{"formula": "WS2", "case": "2D sheet", "xc": "HSE06@PBE", "calculated energy band gap [eV]": 2.34}
{"formula": "ReMoO6", "sg": "No. 123", "case": "-2% axial strain in the [100] direction", "xc": "r²SCAN", "calculated energy band gap [eV]": 0.00}
{"formula": "ZrW2Mo", "sg": "P2/m", "case": "+4.5% shear strain between [001] and [010]", "xc": "SCAN", "calculated energy band gap [eV]": 0.00}
{"formula": "hcp Cu", "xc": "WC", "calculated energy band gap [eV]": 0.00, "lab value": "Cu (Fm-3m): band gap 0 eV (a metal, no gap)"}
{"formula": "LiAgBi2O6", "sg": "R32", "xc": "RPBE", "calculated energy band gap [eV]": 0.00}
{"formula": "HfZr2GeO8", "sg": "Pmm2", "xc": "HSE06@PBE", "calculated energy band gap [eV]": 2.45}
{"formula": "cubic BaTiO3", "sg": "Pm-3m", "xc": "GW (G0W0 from PBE)", "calculated energy band gap [eV]": 3.04, "lab value": "band gap 3.41 eV (thermal gap from high-temperature equilibrium conductivity (above 600 C), conductivity minimum vs PO2)"}
{"formula": "GeSiO4", "sg": "P21/c", "xc": "PBEsol", "calculated energy band gap [eV]": 2.98}
{"formula": "SnGeSe2", "case": "2D sheet", "xc": "HSE06", "calculated energy band gap [eV]": 1.27}
{"formula": "In3Ga2N4As", "sg": "No. 160", "xc": "LDA", "calculated energy band gap [eV]": 0.00}
{"formula": "Ba2NbSnO6", "sg": "No. 123", "case": "external pressure of 5 GPa", "xc": "PBE", "calculated energy band gap [eV]": 0.00}
{"formula": "cubic AlSb", "case": "(110) biaxial strain, ε = -1.5%", "xc": "PBE", "calculated energy band gap [eV]": 1.06, "lab value": "unstrained AlSb (zincblende, F-43m): band gap 1.6 eV (0 K)"}
{"formula": "NaLaTi2O6", "sg": "I-42m", "xc": "LDA", "calculated energy band gap [eV]": 2.06}
{"formula": "Ni2GeSi", "sg": "Pmm2", "case": "+2% biaxial strain in the (001) plane, other dimensions held", "xc": "PBEsol", "calculated energy band gap [eV]": 0.00}
{"formula": "HgZnSe2", "sg": "No. 156", "case": "with the lattice vectors of HgZnS2", "xc": "PBEsol+U", "remark": "doubtful: the gap is so narrow that the bands may be crossed or inverted", "calculated energy band gap [eV]": 0.09}
{"formula": "LaY3N4", "sg": "No. 65", "case": "(001) biaxial strain, ε = -2%", "xc": "WC", "calculated energy band gap [eV]": 0.00}
{"formula": "MgZnO2", "sg": "No. 156", "case": "(0001) biaxial strain, ε = +3.6%", "xc": "HSE06@PBE", "calculated energy band gap [eV]": 3.29, "lab value": "Mg0.5Zn0.5O (alloy): band gap 4.5 eV (film)"}
{"formula": "Mg3Zn5O8", "sg": "Pm", "xc": "PBE+D3", "calculated energy band gap [eV]": 1.66}
{"formula": "Sr2WTeO8", "sg": "No. 82", "xc": "HSE06@PBE", "calculated energy band gap [eV]": 4.89}
{"formula": "Hf2SiN4", "sg": "No. 227", "xc": "r²SCAN", "calculated energy band gap [eV]": 0.00}
{"formula": "Hf3SnO8", "sg": "No. 38", "case": "(001) biaxial strain, ε = +3.6%", "xc": "LDA", "calculated energy band gap [eV]": 2.27}
{"formula": "AgCuAl2", "sg": "No. 99", "case": "with the lattice vectors of AgCuIn2", "xc": "PBE+SOC", "calculated energy band gap [eV]": 0.00}
{"formula": "V2CoNiSi8", "sg": "No. 160", "case": "(0001) in-plane biaxial strain of +2%, no out-of-plane cell relaxation", "xc": "PBE", "calculated energy band gap [eV]": 0.00}
{"formula": "Al2PSb", "sg": "R3m", "case": "at 8 GPa", "xc": "HSE06", "calculated energy band gap [eV]": 0.76}